DFT results

We ran DFT (LDA) on SrNiSiN in P4/nmm (remark: doubtful: it includes the strain energy of another functional's geometry) and found that its ΔE_f is -1.0 eV/atom. We ran PET-MAD-S 1.6+D3(BJ) (machine-learned potential) on ZrSn₅N₈ in R3̄m and found that its ΔE_f is -0.3 eV/atom. We ran DFT (PBEsol) on GaB₄N₃P₂ in Imm2 and found that its harmonic mean of the directional hole effective masses is 0.396 m_0, its G_Hill is 129.9 GPa, its Young's modulus E in the Hill approximation is 321.9 GPa, its ν_H is 0.239 and its Vickers hardness (empirical model) is 19.61 GPa. We ran DFT (PBEsol) on In₂BiSbS₆ in Pmn2₁ and found that its calculated smallest direct gap is 1.471 eV. When Ga₃AlBAs₅ in Imm2 is calculated with rev-vdW-DF2, the electron band mass is 0.04 m_0. We ran GAM on ZnBr₃ in C2 and found that its static dielectric constant is 8. When Zr₃Zn in I4/mmm is calculated with DFT (LDA), the DOS within ~0.2 eV of E_F is 0.657 states/eV per atom and the ⟨v_F⟩ is 3.503 10⁵ m/s. We ran MACE-MPA-0 (machine-learned potential) on BaScCu₂Si₂ in P3̄m1 and found that its elastic constant C44 is 34.22 GPa, its ν_H is 0.232, its speed of sound (longitudinal, polycrystalline) is 4.949 km/s, its isotropic aggregate V_S is 2.922 km/s and its θ_D from elastic constants is 351.7 K. We ran hybrid DFT (HSE06) on AlBiO₃ in C2/m and found that its lowest optical-branch frequency at the BZ center (negative for an imaginary mode) is 72.09 cm-1. When CuHg₂GaTe₃S in P1 is calculated with DFT (PBEsol), the atomic volume is 28 A^3/atom. As measured, unstrained BaAl2B2O7 (R32) has an optical gap of 6.19 eV. We ran hybrid DFT (HSE06) on BaAl₂B₂O₇ in R32 (lattice fixed to that of BaSb₂B₂O₇) and found that its calculated band gap is 4.2 eV. We ran HSE06+BSE on Cu2GaAlO4 in P-3m1 and found that its E_b^exc of the direct-exciton ground state is 0.507 eV and its refractive index n at 589 nm with electron-hole interaction is 2.473.